Computed values

Calculations on O₄₇W₁₇ (P2/m) with RPBE//rev-vdW-DF2 (remark: open d shells are described poorly without a U; only collinear orders in a small cell were searched) yield a net magnetic moment per formula unit of 1.42 μB and a largest atomic moment of 0.33 μB. Calculations on CCo₃ (Pnma) with RPBE//rev-vdW-DF2 (remark: only collinear orders in a small cell were searched) yield a net magnetic moment per formula unit of 3.12 μB and a largest atomic moment of 1.09 μB. With r2SCAN+rVV10//rev-vdW-DF2, we obtain for RuO2 (P42/mnm) (remark: open d shells are described poorly without a U; only collinear orders in a small cell were searched) a net magnetic moment per formula unit of 0.00 μB and a largest atomic moment of 0.99 μB. Calculations on O₂Rh (P4₂/mnm) with r2SCAN+rVV10//rev-vdW-DF2 (remark: open d shells are described poorly without a U; only collinear orders in a small cell were searched) yield a net magnetic moment per formula unit of 0.73 μB and a largest atomic moment of 0.40 μB. With optB88-vdW//rev-vdW-DF2, we obtain for CoI₂ (C2/m) (remark: open d shells are described poorly without a U; only collinear orders in a small cell were searched) a net magnetic moment per formula unit of 0.42 μB and a largest atomic moment of 1.52 μB. Calculations on WCl5 (C2/m) with r2SCAN+rVV10//rev-vdW-DF2 (remark: open d shells are described poorly without a U; only collinear orders in a small cell were searched) yield a net magnetic moment per formula unit of 0.67 μB and a largest atomic moment of 0.74 μB. Calculations on alpha-Br₃Ti with RPBE//rev-vdW-DF2 (remark: has imaginary modes; open d shells are described poorly without a U; only collinear orders in a small cell were searched) yield a net magnetic moment per formula unit of 1 μB and a largest atomic moment of 0.92 μB. Calculations on Cl₂V (C2/m) with r2SCAN+rVV10//rev-vdW-DF2 (remark: open d shells are described poorly without a U; only collinear orders in a small cell were searched) yield a net magnetic moment per formula unit of 0.00 μB and a largest atomic moment of 2.58 μB. With rev-vdW-DF2, we obtain for TiF3 (Pm-3m) (remark: open d shells are described poorly without a U; only collinear orders in a small cell were searched) a net magnetic moment per formula unit of 1 μB and a largest atomic moment of 0.92 μB. Calculations on Ti7Cl16 (Pnnm) with optB88-vdW//rev-vdW-DF2 (remark: open d shells are described poorly without a U; only collinear orders in a small cell were searched) yield a net magnetic moment per formula unit of 0.00 μB and a largest atomic moment of 1.34 μB. With optB88-vdW//rev-vdW-DF2, we obtain for Zr5Al3 (I4/mcm) (remark: only collinear orders in a small cell were searched) a net magnetic moment per formula unit of 1.04 μB and a largest atomic moment of 0.21 μB. Calculations on P₄Ti₇ (C2/m) with r2SCAN+rVV10//rev-vdW-DF2 (remark: only collinear orders in a small cell were searched) yield a net magnetic moment per formula unit of 0.47 μB and a largest atomic moment of 0.17 μB. With r2SCAN+rVV10//rev-vdW-DF2, we obtain for RuZn3 (I4/mmm) (remark: only collinear orders in a small cell were searched) a net magnetic moment per formula unit of 0.00 μB and a largest atomic moment of 0.78 μB. Calculations on rhombohedral boron subnitride B₁₃N₂ with r2SCAN+rVV10//rev-vdW-DF2 (remark: has imaginary modes; only collinear orders in a small cell were searched) yield a net magnetic moment per formula unit of 1 μB and a largest atomic moment of 0.43 μB. With rev-vdW-DF2, we obtain for Co3O4 (Fd-3m) (remark: open d shells are described poorly without a U; only collinear orders in a small cell were searched) a net magnetic moment per formula unit of 0.00 μB and a largest atomic moment of 2.26 μB. In the lab, Co3O4 (Fd-3m) shows an ordered moment of 3.26 μB (spinel, for Co, 4.2 K, Co2+ on tetrahedral A sites). With r2SCAN+rVV10//rev-vdW-DF2, we obtain for CSc₂ (P3̄m1) (remark: only collinear orders in a small cell were searched) a net magnetic moment per formula unit of 0.00 μB and a largest atomic moment of 0.18 μB. With optB88-vdW//rev-vdW-DF2, we obtain for F₃V (R3̄c) (remark: open d shells are described poorly without a U; only collinear orders in a small cell were searched) a net magnetic moment per formula unit of 2 μB and a largest atomic moment of 1.84 μB. Calculations on PtF5 (P21/c) with rev-vdW-DF2 (remark: open d shells are described poorly without a U; only collinear orders in a small cell were searched) yield a net magnetic moment per formula unit of 1 μB and a largest atomic moment of 0.43 μB. Calculations on CoO (R3m) with optB88-vdW//rev-vdW-DF2 (remark: has imaginary modes; open d shells are described poorly without a U; only collinear orders in a small cell were searched) yield a net magnetic moment per formula unit of 0.00 μB and a largest atomic moment of 2.18 μB. As measured, CoO (Fm-3m) has an ordered moment of 3.8 μB (for Co, bulk). With optB88-vdW//rev-vdW-DF2, we obtain for MoCl3 (C2/c) (remark: open d shells are described poorly without a U; only collinear orders in a small cell were searched) a net magnetic moment per formula unit of 0.00 μB and a largest atomic moment of 1.24 μB. With optB88-vdW//rev-vdW-DF2, we obtain for β-Br₈Nb₃ (remark: open d shells are described poorly without a U; only collinear orders in a small cell were searched) a net magnetic moment per formula unit of 0.00 μB and a largest atomic moment of 0.12 μB. With r2SCAN+rVV10//rev-vdW-DF2, we obtain for Ni (remark: only collinear orders in a small cell were searched) a net magnetic moment per formula unit of 0.75 μB and a largest atomic moment of 0.75 μB. As measured, it has an ordered moment of 0.6 μB (fcc, for Ni, 0 K, neutron diffraction). Calculations on BCo₂ (I4/mcm) with r2SCAN+rVV10//rev-vdW-DF2 (remark: only collinear orders in a small cell were searched) yield a net magnetic moment per formula unit of 2.69 μB and a largest atomic moment of 1.37 μB. Measurements on it find an ordered moment of 0.8 μB (tetragonal CuAl2-type, for Co). With r2SCAN+rVV10//rev-vdW-DF2, we obtain for γ′-AlNi₃ (Pm3̄m) (remark: only collinear orders in a small cell were searched) a net magnetic moment per formula unit of 0.91 μB and a largest atomic moment of 0.33 μB. When AlNi3 (Pm-3m) is measured, the ordered moment is 0.075 μB (cubic Cu3Au type (L1_2), for Ni, magnetisation). With optB88-vdW//rev-vdW-DF2, we obtain for CdCl2-type NiCl2 (R-3m) (remark: open d shells are described poorly without a U; only collinear orders in a small cell were searched) a net magnetic moment per formula unit of 0.00 μB and a largest atomic moment of 1.46 μB. Experiment gives it an ordered moment of 2.11 μB (CdCl2 type, for Ni). Calculations on F₃OW (P2₁2₁2₁) with r2SCAN+rVV10//rev-vdW-DF2 (remark: open d shells are described poorly without a U; only collinear orders in a small cell were searched) yield a net magnetic moment per formula unit of 1 μB and a largest atomic moment of 0.86 μB. With optB88-vdW//rev-vdW-DF2, we obtain for Cl₃MoO (P2₁/c) (remark: has imaginary modes; open d shells are described poorly without a U; only collinear orders in a small cell were searched) a net magnetic moment per formula unit of 0.00 μB and a largest atomic moment of 0.78 μB. With rev-vdW-DF2, we obtain for BiI3-type Br₃V (remark: open d shells are described poorly without a U; only collinear orders in a small cell were searched) a net magnetic moment per formula unit of 2 μB and a largest atomic moment of 1.95 μB. Calculations on Ni2H (P-3m1) with RPBE//rev-vdW-DF2 (remark: only collinear orders in a small cell were searched) yield a net magnetic moment per formula unit of 0.34 μB and a largest atomic moment of 0.17 μB. Calculations on Magnéli phase O₁₁Ti₆ (P1̄) with RPBE//rev-vdW-DF2 (remark: has imaginary modes; open d shells are described poorly without a U; a lower electronic state may exist; only collinear orders in a small cell were searched) yield a net magnetic moment per formula unit of 0.96 μB and a largest atomic moment of 0.29 μB.